{"formula": "Pr12Ni6Cd", "sg": "Im-3", "xc": "r²SCAN+rVV10", "crystal density [g/cm3]": 7.07, "decomposition energy ΔEd (compound minus competing phases) [meV per atom]": -5, "Fermi-level density of states [per eV per atom]": 0.82}
{"formula": "La₈Ir₂₄Al₁₅Si", "sg": "Cmm2", "xc": "PBEsol", "V/N [Å3/atom]": 17.2}
{"formula": "ZrCu2Cd", "sg": "Fm-3m", "case": "(111) surface", "xc": "r2SCAN", "E_surf [J m-2]": 1.73}
{"formula": "NaSnP", "sg": "P63mc", "xc": "HSE06+D3", "calculated direct band gap [eV]": 2.08, "calculated electronic band gap Eg with SOC included [eV]": 1.03, "crystal density [g/cm3]": 4.02, "decomposition energy ΔEd (compound minus competing phases) [meV per atom]": -25, "experimental value": "optical gap 0.95 eV (from a Tauc plot for an indirect gap, at an unstated temperature, by diffuse reflectance)"}
{"formula": "Th2CN", "sg": "R-3m", "case": "(10-17) surface", "xc": "r2SCAN", "E_surf [J m-2]": 1.18}
{"formula": "Na₃AlP₂ (141)", "sg": "Ibam", "xc": "r²SCAN+rVV10", "E_surf [J m-2]": 0.61}
{"formula": "Cd₅ZnO₆", "sg": "C2/m", "case": "interstitial C atom", "xc": "r2SCAN", "remark": "may include the filling of a band, with the framework broken", "E_bind (single C interstitial) [eV]": -3.37}
{"formula": "GeAs₄Te₇ (101̄4)", "sg": "P3̄m1", "xc": "r²SCAN+D4", "E_surf [J m-2]": 0.33}
{"formula": "CoNiSb₂", "sg": "P3̄m1", "xc": "r2SCAN", "remark": "the magnetic order is undecided", "maximum local moment m_max [μ_B]": 0.52, "μ_0M_s [T]": 0.00, "modulus of the electron spin polarization P(EF) [%]": 0.00, "E(lowest non-FM order) − E(FM) [meV per magnetic atom]": -4}
{"formula": "defect chalcopyrite CdAl₂Se₄", "sg": "I4̄", "xc": "r²SCAN+rVV10", "V/N [Å3/atom]": 25.5, "experimental value": "volume 25.20 Å³/atom (diffraction)"}
{"formula": "Cs₂Li₂P₂Se₆", "sg": "P2₁/c", "xc": "r2SCAN", "crystal density [g/cm3]": 3.74, "decomposition energy ΔEd (compound minus competing phases) [meV per atom]": -8, "cohesive energy [eV/atom]": 3.15}
{"formula": "LaPdSn", "sg": "Pnma", "xc": "r²SCAN+rVV10", "modulus of elasticity in shear [GPa]": 30, "Young's modulus E [GPa]": 80}
{"formula": "ScRuSi", "sg": "P6̄2m", "xc": "r²SCAN+rVV10", "crystal density [g/cm3]": 6.32, "decomposition energy ΔEd (compound minus competing phases) [meV per atom]": -95, "cohesive energy [eV/atom]": 6.22, "Fermi-level density of states [per eV per atom]": 0.21}
{"formula": "AgCdInSe₃", "sg": "C222₁", "xc": "r²SCAN+rVV10", "modulus of elasticity in shear [GPa]": 13, "Young's modulus E [GPa]": 36}
{"formula": "CdI2-type HfS₂", "xc": "r²SCAN+rVV10", "interlayer slip barrier per unit area [meV/Å^2]": 2.29, "energy barrier for interlayer sliding at the more resistant gap if two exist [meV/Å^2]": 2.29}
{"formula": "LiPdGa₂", "sg": "Fm3̄m", "xc": "r2SCAN", "modulus of elasticity in shear [GPa]": 35, "Young's modulus E [GPa]": 93}
{"formula": "Nd4As3S", "sg": "I4/mmm", "xc": "r²SCAN+rVV10", "degree of elongation of the equilibrium particle shape": 1.03, "flatness of the equilibrium crystal habit": 1, "weighted surface energy of the Wulff shape [J m-2]": 0.84, "nanoparticle formation energy (size 5 nm) [eV/atom]": -1.766, "particle sphericity from the Wulff construction": 0.81, "{001} Wulff area fraction [%]": 32.6}
{"formula": "Zn₂TeSe", "sg": "R3m", "xc": "HSE06", "calculated direct band gap [eV]": 1.55, "calculated electronic band gap Eg with SOC included [eV]": 1.26, "experimental value": "ZnSe0.5Te0.5 (alloy, F-43m): band gap 2.12 eV"}
{"formula": "BaPd₂Zn₃", "sg": "Cmcm", "xc": "r2SCAN", "E_form [eV/atom]": -0.53}
{"formula": "vacancy-ordered double perovskite Rb₂ZrCl₆", "xc": "r²SCAN+rVV10", "magnetic moment [μB/atom]": 0.00}
{"formula": "LaCuSb2", "sg": "P4/nmm", "case": "(101) surface, slab: large", "xc": "r2SCAN", "r²SCAN adsorption energy of O [eV]": -1.648, "energy of adsorption of OOH (r²SCAN meta-GGA) [eV]": 1.55, "r2SCAN adsorption energy of O relative to that of OOH [eV]": -3.20}
{"formula": "MgZn₂P₂", "sg": "P3̄m1", "xc": "r²SCAN+rVV10", "remark": "no self-trapped carrier was found", "self-trapping energy of the hole polaron [eV]": 0.00}
{"formula": "Mg₅TeSe₄", "sg": "I4̄", "xc": "HSE06", "calculated direct band gap [eV]": 3.42, "calculated electronic band gap Eg with SOC included [eV]": 3.24}
{"formula": "chalcopyrite CuBS₂", "xc": "r2SCAN", "magnetic moment [μB/atom]": 0.00}
{"formula": "Hf₂ZrN₄", "sg": "Pnma", "case": "ion: Cu, by: interstitial, directions: 1", "xc": "a search for hops corrected in HSE06 (with a learned potential, which alone relaxed some or all structures)", "HSE06-calculated migration energy Em of Cu_i along the easiest route [eV]": 0.954}
{"formula": "Ca₁₆N₈BrF₇", "sg": "P1̄", "xc": "r²SCAN, from the elastic constants", "polycrystalline longitudinal sound velocity [km/s]": 6.35, "polycrystalline transverse sound velocity [km/s]": 3.68, "elastic Debye temperature [K]": 475}
{"formula": "PdZr₁₅O₃₂", "sg": "P1", "xc": "r2SCAN", "E_form [eV/atom]": -3.49}
{"formula": "L12 FeNi₃ (221)", "sg": "Pm3̄m", "xc": "r2SCAN", "E_surf [J m-2]": 2.52}
{"formula": "cementite-type Pd₃P", "xc": "r2SCAN", "V/N [Å3/atom]": 14.7, "experimental value": "volume 14.35 Å³/atom (diffraction)"}
{"formula": "MgCd₄O₅", "sg": "P3m1", "xc": "r²SCAN, without spin-orbit coupling, over all directions", "conduction-band effective mass [m₀]": 0.18}
{"formula": "Pa₃Mn₂Al₃", "sg": "Cmcm", "xc": "r2SCAN", "crystal density [g/cm3]": 9.06, "decomposition energy ΔEd (compound minus competing phases) [meV per atom]": 158, "cohesive energy [eV/atom]": 4.67, "Fermi-level density of states [per eV per atom]": 0.94}
{"formula": "Ca2TaMoO6", "sg": "P21/c", "case": "(112) surface", "xc": "r²SCAN+U+rVV10", "E_surf [J m-2]": 1.76}